Computed values

| formula | symmetry | case | measured | method | remark | result |
|---|---|---|---|---|---|---|
| Ta<sub>2</sub>V | I4/mmm | - | - | GGA-PBEsol | - | density of states within about 0.2 eV of the Fermi level 1.499 states/eV per atom; mean Fermi velocity 4.077 10⁵ m/s; shear modulus (Hill average) 56.12 GPa; Young's modulus (Hill average) 154.1 GPa; elastic constant C11 293.1 GPa; elastic constant C12 146.1 GPa |
| Ba<sub>4</sub>AsS<sub>3</sub> | Pm-3m | +3.6% equibiaxial strain in (111) | - | TASK | - | computed band gap 0.00 eV |
| Pt<sub>3</sub>Mg<sub>7</sub> | Im-3m | - | - | r²SCAN | - | computed band gap 0.00 eV |
| alpha-Mg<sub>2</sub>C<sub>3</sub> | - | under 3 GPa pressure | - | r²SCAN | - | onset of strong absorption (10 per μm) 3.309 eV; reflectance at 589 nm 20.55 %; refractive index at 589 nm 2.658; extinction coefficient at 589 nm 0.000; refractive index at 193 nm 1.197; extinction coefficient at 193 nm 0.940 |
| R-Nb<sub>2</sub>O<sub>5</sub> | C2/m | - | Nb2O5 (orthorhombic, Pbam): band gap 3.5 eV | LDA | - | computed band gap 2.33 eV |
| Cs<sub>3</sub>CrO<sub>8</sub> | I-42m | - | - | AM05 | - | net moment 0.08 μB per atom |
| ordered InAlAs<sub>0.5</sub>P<sub>2.5</sub> | I-4m2 | - | - | r²SCAN | - | density of states within about 0.2 eV of the Fermi level 0.089 states/eV per atom |
| V<sub>2</sub>C | Pnma | - | - | SevenNet-l3i5 (machine-learned potential) | - | lowest optical phonon at the zone centre (negative if imaginary) 94.05 cm⁻¹ |
| Sb<sub>3</sub>Cl<sub>14</sub>Br | I4/m | - | - | HSE | doubtful | hole mass (harmonic mean over directions) 5.898 m_e |
| Cu<sub>2</sub>SiSeS<sub>2</sub> | Cc | - | - | SOGGA | - | volume 17.8 Å³ per atom |
| GdBiSO<sub>2</sub> | Cm | - | - | r²SCAN | - | largest spin moment on one atom 6.750 μB |
| Mo<sub>2</sub>Co<sub>5</sub>Rh | Amm2 | - | - | GGA-PBEsol | - | computed band gap 0.00 eV |
| Ti<sub>2</sub>Si<sub>2</sub>O<sub>7</sub> | C2/m | +1.5% [010] uniaxial strain | - | r²SCAN | doubtful: it relaxed to a cell whose proportions differ from the given one's by over 8% | volume 11.1 Å³ per atom |
| SrNi<sub>3</sub>O<sub>4</sub> | Pm-3n | at the lattice parameters of CaNi<sub>3</sub>O<sub>4</sub> | - | r²SCAN | - | density of states within about 0.4 eV of the Fermi level 0.297 states/eV per atom; spin polarisation near the Fermi level 13.95 %; largest spin moment on one atom 0.514 μB |
| NaBiS2 | R3m | R3m order with 55% unlike pairs | - | HSE | - | density 4.956 g/cm³; mean distance to the nearest neighbour 2.729 Å; lattice constant a 8.030 Å; lattice constant c 21.32 Å |
| ordered Ta<sub>0.1</sub>Nb<sub>0.9</sub> | P4/mmm | +1% equibiaxial strain in (001) | - | LAK | - | computed band gap 0.00 eV |
| TiSHCl | R3m | at the lattice parameters of ZrSHCl | - | r2SCAN+D3(BJ) | - | mean distance to the nearest neighbour 2.289 Å; mean distance from the Ti site to its 3 nearest neighbours 2.019 Å |
| Cr2AgCu | P4/mmm | - | - | r²SCAN | - | density of states within about 0.4 eV of the Fermi level 0.553 states/eV per atom; largest spin moment on one atom 3.530 μB |
| Sr2IrGe | R3m | - | - | LDA | - | volume 30.4 Å³ per atom |
| Mo2C | Pbcn | +1.5% biaxial strain in the (100) plane | - | GGA-PBEsol | - | volume 12.4 Å³ per atom |
| Be<sub>2</sub>Cd<sub>3</sub>SSe<sub>4</sub> | I-4m2 | at the lattice parameters of Be<sub>2</sub>Zn<sub>3</sub>SSe<sub>4</sub> | - | HSE | - | computed smallest direct gap 2.354 eV |
| CaZn | P4/mmm | - | CaZn (CrB type, Cmcm): density 3.23 g/cm³ (X-ray density, X-ray diffraction) | r²SCAN | - | density 3.584 g/cm³; mean distance to the nearest neighbour 3.166 Å; lattice constant a 3.643 Å; lattice constant c 3.682 Å; shortest distance from Zn to another atom 3.166 Å |
| NpCo<sub>2</sub>Si<sub>2</sub> | I4/mmm | - | - | HSE | not the ground state | net moment 0.70 μB per atom |
| FeIr<sub>2</sub>Al<sub>3</sub> | P4/mmm | - | - | GGA-PBEsol | - | elastic constant C33 398.1 GPa; elastic constant C44 143.9 GPa; largest spin moment on one atom 0.141 μB; Poisson's ratio (Hill average) 0.253; longitudinal speed of sound in a polycrystal 6.043 km/s; transverse speed of sound in a polycrystal 3.476 km/s |
| NiCN<sub>2</sub> | P6<sub>3</sub>/mmc | at the lattice parameters of PbCN<sub>2</sub> | - | GGA-PBEsol | - | net moment 0.49 μB per atom |
| Ag9Cu | P4/m | +3% biaxial strain in the (100) plane | - | HSE | - | density of states within about 0.2 eV of the Fermi level 0.216 states/eV per atom |
| Li<sub>2</sub>CuSbS<sub>4</sub> | Pc | - | - | HSE | - | onset of strong absorption (10 per μm) 2.485 eV; reflectance at 589 nm 22.13 %; refractive index at 589 nm 2.777; extinction coefficient at 589 nm 0.004; refractive index at 193 nm 2.517; extinction coefficient at 193 nm 0.686 |
| Nb<sub>3</sub>MoRu<sub>2</sub> | P4/mmm | - | - | BEEF-vdW | - | lowest optical phonon at the zone centre (negative if imaginary) 88.91 cm⁻¹ |
| C40 CrSi<sub>2</sub> | P6<sub>2</sub>22 | -0.75% equibiaxial strain in (0001) | unstrained CrSi2 (P6422): volume 12.02 Å³/atom (diffraction) | GGA-PBEsol | - | volume 11.5 Å³ per atom |
| TiMo | Pmmn | - | - | GGA-PBEsol | - | density of states within about 0.2 eV of the Fermi level 0.977 states/eV per atom; shear modulus (Hill average) 72.96 GPa; Young's modulus (Hill average) 192.7 GPa; Poisson's ratio (Hill average) 0.320; longitudinal speed of sound in a polycrystal 6.018 km/s; transverse speed of sound in a polycrystal 3.095 km/s |
| ScNi<sub>4</sub>As<sub>2</sub> | P4<sub>2</sub>/mnm | - | - | MACE-MPA-0 (machine-learned potential) | - | volume 13.6 Å³ per atom |
| Yb<sub>2</sub>O<sub>2</sub>Se | P-3m1 | under 3 GPa pressure | - | r2SCAN-L | doubtful | mean electron mass 0.44 electron masses |